Calculations on SrZrN2 in R-3m with r2SCAN yield an average volume per atom of 14.6 A^3/atom. With r2SCAN, we obtain for ZnPbP2 in Aem2 an average volume per atom of 23.9 A^3/atom. In experiments on PtS2 (P-3m1), the volume is 18.26 Å³/atom (diffraction). Calculations on 1T-PtS2 with SevenNet-0+D3(BJ) (machine-learned potential) yield an average volume per atom of 17.4 A^3/atom. Calculations on CdRuNi2C in P4/mmm with MACE-MPA-0 (machine-learned potential) yield an average volume per atom of 12.3 A^3/atom. As measured, LiGaS2 (Pna21) has a volume of 20.01 Å³/atom (diffraction). Calculations on LiGaS2 in I-42d with PBEsol (remark: doubtful) yield an average volume per atom of 19.7 A^3/atom. With HSE06, we obtain for Cd3Hg2S4Se in I-4m2 an average volume per atom of 26.4 A^3/atom. Calculations on YPdAl5 in P4/mmm (uniaxial [100] strain of -0.5%) with r2SCAN yield an average volume per atom of 18.1 A^3/atom. Experimentally, unstrained EuOBr (P4/nmm) has a volume of 20.57 Å³/atom (diffraction). With r2SCAN+D3(BJ), we obtain for EuOBr in P4/nmm (uniaxial [001] strain of +1.6%) an average volume per atom of 20.8 A^3/atom.